DFT results

LiTl₂YCl₆ (space group Fm-3m, #225) | HSE06 hybrid DFT | calculated energy band gap: 5.3 eV
Sc₂PtAuSb₂ (space group P-4m2, #115) | r2SCAN meta-GGA | calculated energy band gap: 0.0 eV
scheelite-type LuVO₄ | HSE06 hybrid DFT | calculated energy band gap: 4.2 eV; vs observed: LuVO4 (I41/amd): band gap = 3.8 eV (single crystal)
Ba2Bi2O5 (space group Pbam) | HSE06 hybrid DFT | calculated energy band gap: 1.7 eV
Sr₃RhSi (space group P4/nmm, #129) | r2SCAN meta-GGA | calculated energy band gap: 0.0 eV
Li2MgSn (space group F-43m) | r2SCAN+rVV10 | calculated energy band gap: 0.0 eV
CrGe₂ (space group I4/mmm, #139) | r2SCAN meta-GGA | calculated energy band gap: 0.0 eV
ordered CuSe₀.₂₅S₀.₇₅ (space group R-3m, #166) | r2SCAN+rVV10 | calculated energy band gap: 0.0 eV
BaS₂ (space group C2/c, #15) | G0W0 with spin-orbit coupling | calculated energy band gap: 3.5 eV; vs observed: BaS2 (C2/c): optical gap = 2.7 eV (give or take 0.1, taken as an indirect gap, at room temperature, from a Tauc plot of transmittance, on a polycrystalline film)
BaHSeI (space group P6₃mc, #186) | HSE06 hybrid DFT | calculated energy band gap: 4.2 eV
PrRh₂IrB₂ (space group P6₂22, #180) | r2SCAN+rVV10 (remark: 4f levels left out) | calculated energy band gap: 0.0 eV
K₄ZrTe₃Se (space group Pnma, #62) | HSE06 hybrid DFT | calculated energy band gap: 3.1 eV
ZrCl₄ (space group Cmmm, #65) | r2SCAN+rVV10 | calculated energy band gap: 2.4 eV
Tl₂(BH₄)Br (space group R3m, #160) | G0W0 with spin-orbit coupling | calculated energy band gap: 4.3 eV
Ac₂O₂Te (space group P-3m1, #164) | DD-r2SCANH with spin-orbit coupling | calculated energy band gap: 2.2 eV
KGaSe2 (space group C2/c) | HSE06 hybrid DFT | calculated energy band gap: 3.4 eV
Co₂NiSi₆ (space group P-3m1, #164) | r2SCAN meta-GGA | calculated energy band gap: 0.0 eV
ZnMoO₄·H₂O (space group P-1, #2) | HSE06 hybrid DFT | calculated energy band gap: 5.1 eV
double perovskite Bi₂FeCrO₆ | HSE06 hybrid DFT | calculated energy band gap: 2.6 eV; vs observed: Bi2FeCrO6 (phase not stated): band gap = 1.5 eV (solar cell absorber, gap depends on Fe/Cr ordering)
BiTaOF₆ (space group Pnma, #62) | HSE06 hybrid DFT | calculated energy band gap: 6.0 eV
Li₄(I₂)(TeO₃)₂ (space group P2₁/c, #14) | HSE06 hybrid DFT | calculated energy band gap: 1.6 eV
AgSiAs (space group R3m) | HSE06 hybrid DFT | calculated energy band gap: 1.3 eV
TaVP (space group Pnma, #62) | r2SCAN meta-GGA | calculated energy band gap: 0.0 eV
CsTc2As2 (space group I4/mmm) | r2SCAN meta-GGA | calculated energy band gap: 0.0 eV
MgGeO₃ (space group R-3c, #167) | HSE06 hybrid DFT | calculated energy band gap: 4.8 eV; vs observed: MgGeO3 (Pbca): optical gap = 5.68 eV (polycrystal, 295 K, diffuse reflectance)
LiPtIn₂ (space group Fm-3m, #225) | r2SCAN+rVV10 | calculated energy band gap: 0.0 eV
LiB₃ (space group P4₂/mmc, #131) | r2SCAN meta-GGA | calculated energy band gap: 1.5 eV
Ba2CuTeO6 (space group I4/mmm) | r2SCAN meta-GGA | calculated energy band gap: 1.0 eV
CaMn2Bi2 (space group P21/m) | r2SCAN meta-GGA | calculated energy band gap: 0.2 eV
KAsSe₂ (space group C2/c, #15) | r2SCAN meta-GGA | calculated energy band gap: 1.6 eV
CdI2-type GeI₂ | HSE06 hybrid DFT | calculated energy band gap: 2.6 eV; vs observed: band gap = 2.59 eV (optical measurement)
CeNF (space group P4/nmm) | r2SCAN+rVV10 | calculated energy band gap: 1.4 eV